Computed values

PET-OMAD-S (machine-learned potential) run on Mo4SeTe7 (space group Pm, monoclinic), neutral vacancy on the Mo sublattice (V_Mo) (site 1 of 4), 24-atom cell, μi = μi(pure element) (remark: doubtful: it includes the strain energy of another functional's geometry) finished: E_form = 2.80 eV
GGA-PBEsol run on MnPdTe2 (space group P-3m1, trigonal), (11-20) surface plane, d_slab = 4.1 Å finished: average distance from each atom to its closest neighbor = 2.628 Å, film thickness t from the outermost nuclear positions = 2.642 Å, minimum atomic pair distance r_min = 2.616 Å
GGA-PBEsol run on Zr3Ti4N7 (space group C2/m, monoclinic), neutral vacancy on the Ti sublattice (V_Ti) (site 2 of 2), 42-atom supercell finished: avg. 1NN radial relaxation around the defect (+ outward, − inward) = 0.110 Å, largest displacement magnitude among host-lattice atoms = 0.156 Å
LDA run on PtMo3Se8 (space group Pmm2, orthorhombic), neutral vacancy on the Se sublattice (V_Se) (site 1 of 4), 24-atom cell, μi = μi(pure element) (remark: doubtful: it includes the strain energy of another functional's geometry) finished: E_form = 1.73 eV
LAK run on HfTiC2 (space group C2/m, monoclinic), Nb substitutional on Ti (Nb_Ti), x_Nb = 25% finished: electronic DOS in a window of about ±0.4 eV centered on the Fermi energy = 0.157 states/eV per atom
LDA run on BN (space group P-6m2, hexagonal), atomically thin sheet, number of layers: 2 finished: calculated direct band gap = 4.362 eV [measured: BN (hexagonal (h-BN), P63/mmc): smallest direct gap 6.45 eV (film, doped, 300 K, photocurrent excitation spectroscopy)]
GGA-PBEsol run on ScAlN2 (space group P3m1, trigonal), (11-20) surface plane, d_slab = 8.3 Å finished: ionization energy = 4.33 eV
GGA-PBE run on Ag7AuZn8 (space group Pm-3m, cubic) finished: V/N = 16.1 Å^3/atom
GGA-PBEsol run on WHfSTe3, Ta substitutional on Hf (Ta_Hf) in a sheet, x_Ta = 25% finished: z_max − z_min of the atomic positions = 3.836 Å, average nearest-neighbor distance at the 2-coordinate dopant site = 2.397 Å, ΔA_atom/A_atom = -0.382 %
AM05 run on Cs2O (space group R-3m, rhombohedral), (11-20) surface plane, d_slab = 4.3 Å finished: γ_surf = 0.13 J/m²
PBE+D3(BJ) run on Ga2Al3As5 (space group I-4m2, tetragonal), (100) surface plane, d_slab = 8.1 Å finished: calculated direct band gap = 1.569 eV
GGA-PBEsol run on C54 TiSi2 (space group Fddd, orthorhombic), (100) surface plane, d_slab = 4.8 Å finished: E_vac − EF = 3.96 eV [measured: TiSi2 (Fddd): work function 3.95 eV]